DFT results

| crystal | space group | system | theory | result | experiment |
|---|---|---|---|---|---|
| α-Co2O7P2 | - | - | r2SCAN+U | bulk modulus K 131 GPa | - |
| Se2Sn | I4/mcm | (301) face | r2SCAN+rVV10 | work function φ 5.0 eV | Se2Sn (1T (CdI2-type), P-3m1): work function 5.35 eV (film, (001) face, UPS) |